Within PBE, Mg4OsN4 (P-43m) (remark: doubtful) is found to have a largest single-site spin moment (m_max) of 1.122 μ_B.

rock-salt RbCl (Fm-3m) (-1.5% biaxial strain in the (001) plane) was studied in HSE06, where its calculated minimum direct energy gap equals 6.344 eV. When unstrained RbCl (NaCl structure, Fm-3m) is measured, the band gap is 8.35 eV.

hexagonal WSi2 (P6222) was studied in PBEsol, where its Hill shear modulus equals 157.3 GPa, its VRH Young's modulus equals 386.0 GPa, its elastic modulus C11 equals 454.4 GPa, its elastic modulus C12 equals 87.04 GPa, its elastic modulus C13 equals 149.3 GPa and its elastic modulus C33 equals 440.1 GPa. In the lab, WSi2 (I4/mmm) shows a shear modulus of 204 GPa and a Young's modulus of 468 GPa.

tetragonal Pb₂SnTiO₆ (P4/mmm, no. 123) was studied in PBE, where its density equals 8.486 g/cm^3, its average distance from each atom to its closest neighbor equals 2.164 Å, its unit cell dimension a equals 5.709 Å, its c equals 4.065 Å and its mean distance between the tin site and the 6 closest atoms equals 2.058 Å.

Eu2GaAl3 (R-3m) (-1.5% biaxial strain in the (0001) plane) was studied in PBEsol, where its largest single-site spin moment (m_max) equals 6.523 μ_B, its elastic strain energy equals 4.494 meV atom⁻¹ and its direction-averaged in-plane stress σip (positive for tension) equals -2.242 GPa.

An atomically thin sheet of MgSnS₂ (uniaxially strained by +4% along a shortest lattice vector, transverse dimensions unchanged) was studied in GLLB-SC, where its electron effective mass equals 0.33 m_0.

CrMo3O12 (Pm) (-0.5% uniaxial strain along [010]) was studied in rVV10, where its maximum distance from O to its first-shell neighbors equals 1.941 Å and its mean ε_trans equals 0.266 %.

rhombohedral Pd₄Ni₃ (R-3m, no. 166) (opposite spins on successive (11-20) layers) was studied in r²SCAN (remark: doubtful), where its DOS near EF (about ±0.4 eV) equals 0.936 states/eV per atom.

cubic Sc₆Ni₇Tl₈Ga₈ (Fm-3m, no. 225) was studied in PBE, where its cell volume per atom equals 18 Å³/atom.

cubic rubidium bromide (F-43m, no. 216) was studied in PBEsol, where its cell volume per atom equals 56 Å³/atom. Experimentally, RbBr (Fm-3m) has a volume of 40.65 Å³/atom (diffraction).

Within r²SCAN, trigonal Cd₅ZnO₆ (P-3m1, no. 164) (5 GPa) is found to have a unit cell dimension a of 3.248 Å, a c of 16.04 Å, a density of 8.198 g/cm^3, an average distance from each atom to its closest neighbor of 2.290 Å, a shortest Zn–neighbor distance in the first coordination shell of 2.182 Å and a maximum distance from Zn to its first-shell neighbors of 2.182 Å.

Within PBE, ZnAuGe2 (Pmn21) is found to have a cell volume per atom of 19 Å³/atom.